Computed values

CuIn5Ni2 (space group Imm2, orthorhombic) (at 16 GPa) was studied in DFT (PBEsol), where its average DOS within approximately ±0.2 eV of the Fermi level equals 0.344 states/eV per atom.
MgMnO3 (space group Cmcm) was studied in SevenNet-0 (machine-learned potential) (remark: not the ground state), where its minimum optical phonon frequency ω_min at the Γ point (imaginary modes negative) equals -75.32 cm⁻¹.
Within BEEF-vdW, N2PU2 (space group I4/mmm, tetragonal) is found to have a volume of 16.6 A^3/atom.
Mg5ZnSe3Te3 (space group P3m1) (-0.75% biaxial strain in the (11-20) plane) was studied in HSE06 hybrid DFT, where its effective mass of electrons equals 0.20 mₑ.
Within r2SCAN+D3(BJ)-ATM, As3P2SbY6 (space group Cm, monoclinic) is found to have an average DOS within approximately ±0.4 eV of the Fermi level of 0.110 states/eV per atom.
Within r2SCAN+D3(BJ), ReF6 (space group R-3) (remark: doubtful) is found to have a lattice constant a of 5.017 Å.
TaCo (space group Pm-3m) was studied in PBEsol+SOC (remark: not the ground state), where its total magnetic moment per atom equals 0.84 μ_B/atom.
Within PET-OMat-S (machine-learned potential), Hf3TiFe2 (space group Amm2) is found to have a bulk modulus K of 124 GPa.
Within CHGNet 0.3.0 (machine-learned potential), Mg2Ni (space group Fm-3m, cubic) is found to have a minimum optical phonon frequency ω_min at the Γ point (imaginary modes negative) of 153.6 cm⁻¹.
Within DFT (PBEsol), Pd2S2SeSn (space group C2/m, monoclinic) is found to have a calculated band-gap energy of 0.00 eV.
ordered Cd0.4Hg0.6Te (space group R3m, rhombohedral) was studied in HSE06 hybrid DFT (remark: doubtful: differences from other cells or methods may come from unequal k-meshes, smearings or other settings), where its calculated direct band gap equals 0.385 eV.
AuGaSe2 (space group P4_2/m, tetragonal) was studied in PET-OMat-S (machine-learned potential), where its ΔH_f equals -0.41 eV per atom.
ordered Cd0.5Zn0.5Se0.875Te0.125 (space group P3m1, trigonal) was studied in BLYP, where its ΔH_f equals -0.69 eV per atom.
Within r2SCAN meta-GGA, Ti3Cu4 (space group I4/mmm) is found to have a ΔH_f of -0.14 eV per atom. Experimentally, it has a formation enthalpy of -68 kJ/mol (calorimetry).
Within RPA@r2SCAN, AlO3Sc (space group P2_1/m, monoclinic) is found to have a ΔH_f of -3.60 eV per atom.
Within SevenNet-0 (machine-learned potential), AlBa2O6Ta (space group Fm-3m, cubic) is found to have a ΔH_f of -3.03 eV per atom.